AlB2-type zirconium diboride, under 2.5 GPa
functional: PET-OMAD-S (machine-learned potential)
C44: 230.5 GPa
Poisson's ratio ν$_{H}$ in the Hill approximation: 0.151
longitudinal sound velocity v$_{l}$ (polycrystalline): 8.960 km s⁻¹
shear sound speed (polycrystalline): 5.744 km s⁻¹
θ$_{D}$ from elastic constants: 873.0 K
expt.: ZrB2 (P6/mmm) at ambient pressure: C44 = 247.5 GPa (single crystal, 300 K), Poisson's ratio = 0.14 (298 K), Debye temperature = 585 K (calorimetric, low temperature, acoustic modes only convention, low-temperature heat capacity)

rock-salt niobium(IV) carbide (Fm$\bar{3}$m)
functional: GGA-PBEsol
C44: 181.7 GPa
Poisson's ratio ν$_{H}$ in the Hill approximation: 0.219
longitudinal sound velocity v$_{l}$ (polycrystalline): 8.836 km s⁻¹
shear sound speed (polycrystalline): 5.299 km s⁻¹
θ$_{D}$ from elastic constants: 784.8 K
expt.: C44 = 150 GPa (rock salt, single crystal), Poisson's ratio = 0.21 (fcc), Debye temperature = 637 K (NaCl type, 298 K, diffraction, X-ray Debye-Waller factors)

Ag (Fm-3m)
functional: BLYP
C44: 25.00 GPa
Drude plasma energy ħω_p averaged over directions: 8.803 eV
direction-averaged ρλ: 9.035 10⁻¹⁶ Ω m²
Poisson's ratio ν$_{H}$ in the Hill approximation: 0.384
longitudinal sound velocity v$_{l}$ (polycrystalline): 3.139 km s⁻¹
shear sound speed (polycrystalline): 1.364 km s⁻¹
expt.: C44 = 46.12 GPa (fcc, single crystal, 300 K), plasma energy = 9.1 eV (Drude, interband term separate), Poisson's ratio = 0.37 (fcc), longitudinal speed of sound = 3.65 km/s (polycrystal, 295 K), transverse speed of sound = 1590 m/s (from measured elastic properties)

rhombohedral lanthanum oxyfluoride
functional: PET-OMAD-S (machine-learned potential)
C44: 62.32 GPa
Poisson's ratio ν$_{H}$ in the Hill approximation: 0.206
longitudinal sound velocity v$_{l}$ (polycrystalline): 6.094 km s⁻¹
shear sound speed (polycrystalline): 3.709 km s⁻¹
θ$_{D}$ from elastic constants: 480.7 K

trigonal zinc silicon nitride (P3m1)
functional: PET-OMAD-S+D3(BJ) (machine-learned potential)
C44: 71.07 GPa
Poisson's ratio ν$_{H}$ in the Hill approximation: 0.287
longitudinal sound velocity v$_{l}$ (polycrystalline): 8.033 km s⁻¹
shear sound speed (polycrystalline): 4.387 km s⁻¹
θ$_{D}$ from elastic constants: 670.5 K

WAlN2 (P3m1)
functional: PET-OMat-S (machine-learned potential)
C44: 78.30 GPa
Poisson's ratio ν$_{H}$ in the Hill approximation: 0.334
longitudinal sound velocity v$_{l}$ (polycrystalline): 6.315 km s⁻¹
shear sound speed (polycrystalline): 3.156 km s⁻¹
θ$_{D}$ from elastic constants: 470.7 K

hexagonal tantalum vanadium nitride (TaV$_{2}$N$_{3}$) (P$\bar{6}$m2)
functional: PET-MAD-S 1.6 (machine-learned potential)
C44: 234.3 GPa
Poisson's ratio ν$_{H}$ in the Hill approximation: 0.165
longitudinal sound velocity v$_{l}$ (polycrystalline): 8.077 km s⁻¹
shear sound speed (polycrystalline): 5.116 km s⁻¹
θ$_{D}$ from elastic constants: 795.2 K

tetragonal Ta$_{2}$RuAg intermetallic (I4/mmm)
functional: PET-OMAD-S (machine-learned potential)
C44: 101.5 GPa
Poisson's ratio ν$_{H}$ in the Hill approximation: 0.406

B3 beryllium selenide
functional: DFT-LDA
C44: 70.55 GPa
Poisson's ratio ν$_{H}$ in the Hill approximation: 0.225
longitudinal sound velocity v$_{l}$ (polycrystalline): 5.989 km s⁻¹
shear sound speed (polycrystalline): 3.566 km s⁻¹
θ$_{D}$ from elastic constants: 462.3 K

fluorite-type PtGa2 (Fm-3m)
functional: revPBE
C44: 24.23 GPa
Poisson's ratio ν$_{H}$ in the Hill approximation: 0.406
longitudinal sound velocity v$_{l}$ (polycrystalline): 3.613 km s⁻¹
shear sound speed (polycrystalline): 1.440 km s⁻¹
θ$_{D}$ from elastic constants: 183.3 K

NaN3 (R-3m), started as R-3m
functional: vdW-DF-C09
C44: -8.02 GPa

NiAs-type nickel antimonide
functional: PET-OMAD-S (machine-learned potential)
C44: 64.42 GPa
Poisson's ratio ν$_{H}$ in the Hill approximation: 0.298
longitudinal sound velocity v$_{l}$ (polycrystalline): 4.558 km s⁻¹
shear sound speed (polycrystalline): 2.445 km s⁻¹
θ$_{D}$ from elastic constants: 316.9 K

β-SrSi2 (I41/amd)
functional: PET-OMAD-S (machine-learned potential)
C44: 38.56 GPa
Poisson's ratio ν$_{H}$ in the Hill approximation: 0.220
longitudinal sound velocity v$_{l}$ (polycrystalline): 5.401 km s⁻¹
shear sound speed (polycrystalline): 3.237 km s⁻¹
θ$_{D}$ from elastic constants: 380.4 K
expt.: SrSi2 (P4332): Debye temperature = 380 K (polycrystal, from elastic constants, quoted from Hashimoto et al.)

hexagonal AuAg$_{2}$Sn intermetallic (P$\bar{6}$m2)
functional: r²SCAN
C44: 6.66 GPa
Drude plasma energy ħω_p averaged over directions: 8.354 eV
in-plane Drude plasma frequency: 8.843 eV
intraband plasma frequency ω$_{p}$ (E ∥ c): 7.276 eV
direction-averaged ρλ: 9.636 10⁻¹⁶ Ω m²
bulk resistivity × MFP, basal plane: 8.510 10⁻¹⁶ Ω m²

tetragonal lanthanum ruthenium silicide (LaRu$_{2}$Si$_{2}$) (I4/mmm)
functional: PET-OMAD-S (machine-learned potential)
C44: 67.81 GPa
Poisson's ratio ν$_{H}$ in the Hill approximation: 0.282
longitudinal sound velocity v$_{l}$ (polycrystalline): 5.303 km s⁻¹
shear sound speed (polycrystalline): 2.922 km s⁻¹
θ$_{D}$ from elastic constants: 374.3 K
expt.: Debye temperature = 320 K (polycrystal, calorimetric, low-temperature specific heat)

trigonal Al$_{3}$NP$_{2}$ (P3m1)
functional: PET-OMat-S (machine-learned potential)
C44: 42.67 GPa
Poisson's ratio ν$_{H}$ in the Hill approximation: 0.295
theoretical Vickers hardness (H$_{v}$, empirical model): 6.811 GPa
longitudinal sound velocity v$_{l}$ (polycrystalline): 7.841 km s⁻¹
shear sound speed (polycrystalline): 4.226 km s⁻¹
θ$_{D}$ from elastic constants: 544.2 K